Computed values

- monoclinic Ca2IrInO6 (No. 12): MACE-MPA-0 (machine-learned potential) lowest optical phonon frequency at Γ (imaginary shown as negative) 66.57 cm-1
- monoclinic Zn2GaAl (No. 12), -1.2% biaxial strain in the (001) plane: DFT-r2SCAN longest Al–X distance (X = first-shell neighbor) 2.853 Å, out-of-plane strain ε⊥ for the (001) orientation 0.877 %
- tetragonal Ti2Ru4Ni2B (No. 139): DFT-PBEsol (remark: without LO-TO splitting) maximum zone-center phonon frequency (no LO-TO splitting) 709 cm-1
- MnFe4Co2Pt (I4/mmm), on the lattice of MnFe4Co2Ni: DFT-HSE06 calculated band gap 0.00 eV
- pyrochlore Pb2Ta2O7: DFT-r2SCAN B0 173 GPa
- tetragonal In2CS (No. 122), +3% uniaxial strain along [110]: DFT-r2SCAN cell volume per atom 21.0 Å3/atom
- SrHOBr (P63mc), on the lattice of SrHOCl: ωB97X calculated band gap 10.66 eV
- tetragonal Mn2Pt10AsP (No. 139), spins ferromagnetic: TPSS near-Fermi-level density of states (DOS, window half-width ≈ 0.4 eV) 0.464 states/eV per atom, spin polarization near the Fermi level 32.13 %, largest single-site spin moment (m_max) 3.922 μ_B
- Ag2CdSiSeTe3 (P1), P1 order with 42% unlike pairs: PET-OMAD-S (machine-learned potential) Hill shear modulus 14.56 GPa, VRH Young's modulus 39.56 GPa, highest Gamma-point phonon wavenumber of the calculated cell 373.0 cm-1, ΔE relative to the Cm ordered structure (50% unlike pairs) 2.185 meV atom⁻¹, Hill-averaged Poisson ratio 0.359, polycrystalline longitudinal sound velocity 3.369 km s⁻¹
- tetragonal HfCoGe2 (No. 129): vdW-DF2 cell volume per atom 17.2 Å3/atom
- Li2CdTe2 (P21/m): DFT-r2SCAN cell parameter a 4.541 Å, b lattice parameter 4.510 Å, lattice parameter c 13.45 Å, calculated density 4.601 g cm⁻³, average distance from each atom to its closest neighbor 2.835 Å, conventional unit-cell parameter β 91.97 deg
- orthorhombic LuTa3O9 (No. 62): DFT (LDA) calculated smallest valence-to-conduction band gap at the same k-point 2.679 eV
- Sn2S3Se (C2/m): MACE-MPA-0+D3(BJ) (machine-learned potential) cell volume per atom 23.0 Å3/atom
- tetragonal Li3BiO4 (No. 121): DFT-PBEsol εs 7.9
- tetragonal Rh3Ni3Ru2Al8 (No. 123): DFT (LDA) calculated band gap 0.00 eV
- Cr3Si-type Nb3Si, -2.25% biaxial strain in the (001) plane: DFT-PBEsol calculated band gap 0.00 eV; vs observed: unstrained Nb3Si (Pm-3n): band gap 0 eV (a metal, no gap)
- rhombohedral SrPdBr6 (No. 148), +2% uniaxial strain along [1-100]: DD-r²SCANH calculated band gap 2.04 eV
- tetragonal SiS2 (No. 140), on the lattice of SiSe2: r²SCAN+D3(BJ) conduction-band effective mass 0.69 mₑ
- Sn2As3O10 (Cm), on the lattice of Sn2P3O10: DFT-HSE06 near-Fermi-level density of states (DOS, window half-width ≈ 0.4 eV) 0.151 states/eV per atom
- Ge5Si5C2 (Cm), +0.8% uniaxial strain along [010]: DFT-PBEsol cell volume per atom 17.6 Å3/atom
- tetragonal BaSrSnS4 (No. 107): DFT-PBEsol calculated band gap 0.42 eV
- rhombohedral Ba2RhAu (No. 160): PET-OMat-S (machine-learned potential) ΔHf -0.37 eV atom⁻¹
- monoclinic Ca2FeRu3Si2P2 (No. 8): PET-OMat-S (machine-learned potential) cell volume per atom 16.2 Å3/atom
- A-type Eu2O3: DFT-PBEsol net spin moment 2.40 μB/atom